First-principles data

Within PBEsol, the Cu_Ag defect (site 1 of 3) in Y3Ag4InS8 (C2/m) (substituted fraction x = 1/8) is found to have an a-axis lattice constant of 13.83 angstrom, a b-axis length of 7.979 angstrom, a c lattice constant of 8.709 angstrom, a doped-site bond distance d_avg, averaged over the 2 nearest neighbours of 2.136 angstrom and an atomic volume change ΔΩ/Ω0 of -0.639 %.

Cd2Hg2S3Te (Pm) was studied in r2SCAN, where its a-axis lattice constant equals 7.020 angstrom, its b-axis length equals 4.294 angstrom and its c lattice constant equals 7.436 angstrom.

The Au_Si defect in 2H-silicon carbide (P63mc) (substituted fraction x = 1/36) was studied in r2SCAN, where its a-axis lattice constant equals 3.087 angstrom, its c lattice constant equals 5.073 angstrom, its doped-site bond distance d_avg, averaged over the 4 nearest neighbours equals 2.128 angstrom and its atomic volume change ΔΩ/Ω0 equals 1.281 %.

Within r2SCAN, CaPdBN (P4/nmm) is found to have an a-axis lattice constant of 3.766 angstrom, a c lattice constant of 7.591 angstrom, a ρ_calc of 5.285 g cm⁻³, an average distance from each atom to its closest neighbor of 1.842 angstrom and a shortest interatomic contact of 1.362 angstrom. As measured, it has a = 3.774, c = 7.609 Å (tetragonal).

Within r2SCAN, the N_O defect (next to 2 W) in IrWO5 (Amm2) (5% N-doped) is found to have an a-axis lattice constant of 3.761 angstrom, a b-axis length of 3.911 angstrom, a c lattice constant of 12.39 angstrom, a doped-site bond distance d_avg, averaged over the 2 nearest neighbours of 1.827 angstrom and an atomic volume change ΔΩ/Ω0 of 0.159 %.

Within r2SCAN, chromium disilicide (Fddd) is found to have an a-axis lattice constant of 4.350 angstrom, a b-axis length of 7.592 angstrom, a c lattice constant of 8.413 angstrom, a ρ_calc of 5.173 g cm⁻³, an average distance from each atom to its closest neighbor of 2.449 angstrom and a shortest interatomic contact of 2.449 angstrom. In experiments on CrSi2 (P6222), the density is 4.94 g/cm³.

Within r²SCAN+D3(BJ), the I_Se defect (site 2 of 4) in ordered In0.75Ga0.25Se (P3m1) (6.25% I-doped) is found to have an a-axis lattice constant of 3.978 angstrom, a c lattice constant of 16.80 angstrom, a doped-site bond distance d_avg, averaged over the 3 nearest neighbours of 2.959 angstrom and an atomic volume change ΔΩ/Ω0 of 1.814 %.

Within r2SCAN, the Pb_Al defect (site 6 of 6) in Al6PAsSb4 (P1) (substituted fraction x = 1/24) is found to have an a-axis lattice constant of 4.258 angstrom, a b-axis length of 8.499 angstrom, a c lattice constant of 9.469 angstrom, a doped-site bond distance d_avg, averaged over the 4 nearest neighbours of 2.836 angstrom and an atomic volume change ΔΩ/Ω0 of 1.704 %.

Within r2SCAN, the In_Ge defect (5-fold site) in CaPdPtGe2 (Cmme) (substituted fraction x = 1/12) is found to have an a-axis lattice constant of 6.272 angstrom, a b-axis length of 6.180 angstrom, a c lattice constant of 9.886 angstrom, a doped-site bond distance d_avg, averaged over the 5 nearest neighbours of 2.686 angstrom and an atomic volume change ΔΩ/Ω0 of 1.950 %.

The Co_Ru defect in TiRu4Al3 (I4/mmm) (substituted fraction x = 1/16) was studied in r2SCAN, where its a-axis lattice constant equals 4.243 angstrom, its c lattice constant equals 11.95 angstrom, its doped-site bond distance d_avg, averaged over the 14 nearest neighbours equals 2.749 angstrom and its atomic volume change ΔΩ/Ω0 equals -0.756 %.

Within HSE06, the Se_Be defect in orthorhombic beryllium silicon nitride (Pna21) (25% Se-doped) is found to have an a-axis lattice constant of 5.120 angstrom, a b-axis length of 5.972 angstrom, a c lattice constant of 4.868 angstrom, a doped-site bond distance d_avg, averaged over the 4 nearest neighbours of 2.213 angstrom and an atomic volume change ΔΩ/Ω0 of 12.29 %.

Nb substituting for Ta in Ta3W2Mo3 (R-3m) (1 in 12) was studied in r2SCAN, where its a-axis lattice constant equals 9.069 angstrom, its c lattice constant equals 5.535 angstrom, its doped-site bond distance d_avg, averaged over the 8 nearest neighbours equals 2.771 angstrom and its atomic volume change ΔΩ/Ω0 equals 0.018 %.

Within r2SCAN, Ta2NbMoC3 (R3m) is found to have an a-axis lattice constant of 3.098 angstrom and a c lattice constant of 30.48 angstrom.

Within r2SCAN, SrHfPt (P4/nmm) is found to have an a-axis lattice constant of 4.693 angstrom and a c lattice constant of 7.395 angstrom.

rhombohedral vanadium sesquioxide was studied in r2SCAN, where its a-axis lattice constant equals 4.973 angstrom, its c lattice constant equals 14.01 angstrom, its ρ_calc equals 4.976 g cm⁻³, its average distance from each atom to its closest neighbor equals 1.970 angstrom and its shortest interatomic contact equals 1.970 angstrom. In experiments on it, a = 4.952, c = 14.005 Å (corundum, 298 K) and the density is 4.82 g/cm³ (rhombohedral).

Within r2SCAN, Cu6ZnO8 (I4/mmm) is found to have an a-axis lattice constant of 6.366 angstrom and a c lattice constant of 9.001 angstrom.

Ti3TaAl4 (C2/m) was studied in r2SCAN, where its a-axis lattice constant equals 9.912 angstrom, its b-axis length equals 5.623 angstrom and its c lattice constant equals 4.958 angstrom.

Within r2SCAN, Ba5Ga5Si (P-6m2) is found to have an a-axis lattice constant of 5.919 angstrom and a c lattice constant of 10.86 angstrom.

Within r2SCAN, Ge substituting for Mg in AlB2-type MgB2 (P6/mmm) (1 in 8) is found to have an a-axis lattice constant of 3.066 angstrom, a c lattice constant of 3.513 angstrom, a doped-site bond distance d_avg, averaged over the 12 nearest neighbours of 2.503 angstrom and an atomic volume change ΔΩ/Ω0 of -0.115 %.

Ca substituting for Y in Y2Mo2O7 (Fd-3m) (1 in 8) was studied in r2SCAN, where its a-axis lattice constant equals 10.27 angstrom, its doped-site bond distance d_avg, averaged over the 8 nearest neighbours equals 2.486 angstrom and its atomic volume change ΔΩ/Ω0 equals 0.100 %.

The Se_N defect in tricobalt nitride (P6322) (substituted fraction x = 1/6) was studied in PBEsol, where its a-axis lattice constant equals 4.651 angstrom, its c lattice constant equals 4.219 angstrom, its doped-site bond distance d_avg, averaged over the 6 nearest neighbours equals 2.142 angstrom and its atomic volume change ΔΩ/Ω0 equals 7.136 %.

Ga substituting for Al in Sc2ZnAl2 (P4/mbm) (1 in 16) was studied in r2SCAN, where its a-axis lattice constant equals 6.569 angstrom, its c lattice constant equals 4.400 angstrom, its doped-site bond distance d_avg, averaged over the 9 nearest neighbours equals 2.790 angstrom and its atomic volume change ΔΩ/Ω0 equals -0.242 %.

L12 Au3Cu was studied in r2SCAN, where its a-axis lattice constant equals 4.012 angstrom. In the lab, it shows a = 3.985 Å (cP4).

LaCoBN (P4/nmm) was studied in r2SCAN, where its a-axis lattice constant equals 3.720 angstrom and its c lattice constant equals 7.376 angstrom.

The Pt_Zn defect in zinc metasilicate ilmenite (25% Pt-doped) was studied in HSE06, where its a-axis lattice constant equals 4.755 angstrom, its c lattice constant equals 14.28 angstrom, its doped-site bond distance d_avg, averaged over the 3 nearest neighbours equals 2.155 angstrom and its atomic volume change ΔΩ/Ω0 equals 3.836 %.

Within r2SCAN, the Rh_In defect in delafossite silver indium oxide (R-3m) (substituted fraction x = 1/7) is found to have an a-axis lattice constant of 3.255 angstrom, a c lattice constant of 18.89 angstrom, a doped-site bond distance d_avg, averaged over the 6 nearest neighbours of 2.059 angstrom and an atomic volume change ΔΩ/Ω0 of -2.034 %.

Na substituting for Sn in rutile SnO2 (P42/mnm) (6.25% Na) was studied in r2SCAN, where its a-axis lattice constant equals 4.797 angstrom, its c lattice constant equals 3.203 angstrom, its doped-site bond distance d_avg, averaged over the 6 nearest neighbours equals 2.213 angstrom and its atomic volume change ΔΩ/Ω0 equals 1.650 %.

VPd5 (Cmmm) was studied in r2SCAN, where its a-axis lattice constant equals 3.881 angstrom, its b-axis length equals 11.65 angstrom, its c lattice constant equals 3.891 angstrom, its ρ_calc equals 11.01 g cm⁻³, its average distance from each atom to its closest neighbor equals 2.708 angstrom and its shortest interatomic contact equals 2.700 angstrom.

Mn3Co5Ni2 (P4mm) was studied in PBEsol (remark: not the ground state), where its a-axis lattice constant equals 2.425 angstrom and its c lattice constant equals 17.52 angstrom.

Within r2SCAN, MgYAu2 (P4/mmm) is found to have an a-axis lattice constant of 3.438 angstrom, a c lattice constant of 6.900 angstrom, a ρ_calc of 10.33 g cm⁻³, an average distance from each atom to its closest neighbor of 2.943 angstrom and an average distance from Au to its 14 nearest neighbors of 3.180 angstrom.

orthorhombic silver indium sulfide was studied in HSE06, where its a-axis lattice constant equals 7.067 angstrom, its b-axis length equals 8.327 angstrom, its c lattice constant equals 6.746 angstrom, its ρ_calc equals 4.798 g cm⁻³, its average distance from each atom to its closest neighbor equals 2.495 angstrom and its average distance from S to its 4 nearest neighbors equals 2.527 angstrom. Measurements on AgInS2 (Pna21) find a = 6.997, b = 8.273, c = 6.694 Å (diffraction, on the paper's own axes). Measurements on AgInS2 (chalcopyrite, I-42d) find a density of 5 g/cm³ (X-ray).

Ta2CrPd9 (P4/mmm) was studied in r2SCAN, where its a-axis lattice constant equals 3.929 angstrom and its c lattice constant equals 11.78 angstrom.